PET-MAD-S 1.6 (machine-learned potential) predicts that Ag3InGa2C3 in P-62m has a lowest optical-branch frequency at the BZ center (negative for an imaginary mode) of 44.83 cm-1.

GGA-PBEsol predicts that BaSrNbPbO6 in Pmmm has a cell volume per atom of 15.2 A^3/atom.

GGA-PBEsol predicts that MgMnCo2Ag2 in P21/m (uniaxial [001] strain of -2.25%, laterally clamped) has a density of states within about 0.4 eV of the Fermi energy of 0.944 states/eV per atom, a spin polarization P close to the Fermi level of -13.64 %, a largest on-site spin moment of 2.634 μB, an E_strained − E_unstrained of 3.270 meV per atom and a uniaxial stress (+ tensile, − compressive) of -3.676 GPa.

HSE06@PBE gives Na2YTe2F in Cmmm a calculated band gap of 1.70 eV.

GGA-PBEsol gives tetragonal perovskite barium titanate an a-axis lattice constant of 3.968 Å, a c-axis lattice parameter of 4.070 Å, a crystallographic density Dx of 6.045 g/cm^3, a mean nearest-neighbour (NN) spacing of 2.089 Å, a min. Ti–1NN distance of 1.840 Å and a distance from Ti to its farthest first-shell neighbor of 2.229 Å. When it is measured, a = 3.992, c = 4.038 Å (tetragonal perovskite, 300 K, high-resolution XRD) and the density is 6.02 g/cm³ (perovskite).

r²SCAN gives Pb2ZrHfO6 in P4mm (in the unit cell of Pb2ZrTiO6) an effective mass of electrons of 0.34 m₀.

GGA-PBE gives SrFe3Ni6As5 in P63/mmc a calculated E_CBM − E_VBM over the mesh k-points only (may exceed the true Eg, taken as 0 if below 0.1 eV) of 0.00 eV.

SevenNet-l3i5 (machine-learned potential) gives LuScTa2O8 in P2 a Hill shear modulus of 63.62 GPa, an aggregate Young's modulus Y (VRH) of 168.5 GPa, a Voigt-Reuss-Hill Poisson ratio ν_VRH of 0.324, a longitudinal wave velocity of the polycrystalline aggregate of 5.544 km s⁻¹, a S-wave velocity of the polycrystalline material of 2.827 km s⁻¹ and a Debye temperature derived from elastic moduli of 408.1 K.